First-principles data

When Zn6SeS2Te3 (space group P31m) (-0.8% biaxial strain in the (0001) plane) is calculated with GGA-PBE, the computed lowest direct bandgap is 0.406 eV. Experimentally, La2O3 (C-form, Ia-3) has an optical gap of 5.6 eV (film, onset of strong absorption, UV absorption edge). We ran HSE06@PBE on La2O3 (space group P6/mmm) (-2% biaxial strain in the (0001) plane) and found that its computed lowest direct bandgap is 3.399 eV. Experiment gives unstrained InSb (zinc blende, F-43m) a band gap of 0.23 eV (literature experimental data extrapolated to 0 K). We ran WC on InSb (indium antimonide) (space group P6_3mc) (at the lattice parameters of GaSb) and found that its computed lowest direct bandgap is 0.631 eV. We ran PBE0@PBE on sinoite (disilicon dinitride oxide) and found that its computed lowest direct bandgap is 7.150 eV. We ran GGA-PBEsol on BiKLi6O6 (space group R-3m) (ε_[1-100] = +1%, uniaxial) and found that its computed lowest direct bandgap is 1.512 eV. We ran GGA-PBE on thortveitite (scandium disilicate) (space group C2/m) and found that its computed lowest direct bandgap is 4.535 eV. In experiments on ZnSe0.5Te0.5 (alloy, F-43m), the band gap is 2.12 eV. When Zn2SeTe (space group P3m1) is calculated with GW (G₀W₀@PBE), the computed lowest direct bandgap is 1.212 eV. We ran HSE06 hybrid DFT on a two-dimensional (2D) nanosheet of MoSeTe (remark: doubtful: the gap is so narrow that the bands may be crossed or inverted) and found that its computed lowest direct bandgap is 0.261 eV.